Calculated properties

PtPdNi2Si4 [Pm] (+0.75% uniaxial strain along [010]) was studied in DFT-PBEsol, where its density of states within about 0.2 eV of the Fermi level equals 0.237 states/eV per atom, its energy relative to the unstrained cell equals 0.227 meV/atom and its uniaxial stress, positive in tension equals 0.886 GPa.
quartz (silica) [P3221, trigonal] was studied in DFT-PBEsol, where its volume equals 12.3 Å³ per atom. Experiment gives it a volume of 12.58 Å³/atom (diffraction).
Within DFT-PBEsol, L12 yttrium trialuminide is found to have a density of 3.748 g/cm³, a mean distance to the nearest neighbour of 2.985 Å, a lattice constant a of 4.222 Å and a mean distance from the Al site to its 12 nearest neighbours of 2.985 Å. In experiments on YAl3 (hexagonal, high-temperature), the density is 3.6 g/cm³.
Within DFT-PBE, monoclinic K6TaNbO16 [C2, monoclinic] (-2% equibiaxial strain in (001)) is found to have a volume of 15.7 Å³ per atom.
rhombohedral Ag2TaNbO6 [R3, rhombohedral] (-3% equibiaxial strain in (0001)) was studied in DFT-PBEsol, where its energy relative to the unstrained cell equals 17.88 meV/atom and its mean in-plane stress, positive in tension equals -8.177 GPa.
Within PBE+D3, tellurium-I is found to have a volume of 33.8 Å³ per atom. Experimentally, it has a volume of 33.77 Å³/atom (diffraction).
Within DFT-PBE, rhombohedral In2AlGaO6 [R3, rhombohedral] (+1.2% equibiaxial strain in (0001)) is found to have a strain normal to the (0001) plane of -0.959 %.
Within DFT (r2SCAN), CSi3 [P-4m2] (remark: without LO-TO splitting) is found to have a top optical phonon of 628 cm⁻¹.